Calculated properties

According to r2SCAN, aluminium nitride (AlN) (remark: without LO-TO splitting) has a top optical phonon of 743 cm⁻¹. As measured, AlN (F-43m) has a highest zone-centre phonon of 646 cm⁻¹ (film, infrared spectroscopic ellipsometry).

According to r2SCAN, PdAu3 [No. 139] (-1.5% uniaxial strain along [001]) has a density of states within about 0.2 eV of the Fermi level of 0.289 states/eV per atom, a mean Fermi velocity of 9.961 10⁵ m/s, an energy relative to the unstrained cell of 0.349 meV/atom and a uniaxial stress, positive in tension of -0.518 GPa.

At the LDA level, LiPdGaCl6 [No. 163] (remark: doubtful: it includes the strain energy of another functional's geometry) shows an energy of formation of -1.11 eV per atom.

According to PBEsol, AuAgPb2 [No. 225] has a lowest optical phonon at the zone centre (negative if imaginary) of 52.53 cm⁻¹.

According to PBE, L10 NiFe [P4/mmm] (+1.5% uniaxial strain along [001], other dimensions held) has a net moment of 1.64 μB per atom. Experimentally, unstrained Fe0.5Ni0.5 (alloy, Fm-3m) has a saturation moment per atom of 1.65 μB (magnetisation).

At the SevenNet-l3i5 (machine-learned potential) level, MnCoP [No. 189] shows a lowest optical phonon at the zone centre (negative if imaginary) of 117.2 cm⁻¹.

At the PET-OMat-S (machine-learned potential) level, Mo2CrN3 [No. 187] shows an energy of formation of -0.45 eV per atom.

According to PBEsol, SnSiO4 [No. 4] (+1% biaxial strain in the (010) plane) has a longest distance from Sn to its first shell of neighbours of 2.174 Å and a strain normal to the (010) plane of -0.246 %.

According to PBEsol, FeCoMn2 [No. 225] has a bulk modulus of 236 GPa.

According to PBE+U, Ca2Cu2VO5 [No. 65] has a lattice constant a of 4.031 Å, a lattice constant b of 19.28 Å and a lattice constant c of 3.273 Å.

According to GFN1-xTB (tight binding), Ga5InP4As2 [Cm] has a shear modulus (Hill average) of 34.90 GPa, a Young's modulus (Hill average) of 89.16 GPa, a Poisson's ratio (Hill average) of 0.277, a Vickers hardness (empirical estimate) of 5.270 GPa, a longitudinal speed of sound in a polycrystal of 5.077 km/s and a transverse speed of sound in a polycrystal of 2.818 km/s.

According to PBE+U, Cs2BiPO4 [No. 5] (remark: doubtful) has a hole mass (harmonic mean over directions) of 3.592 m_e.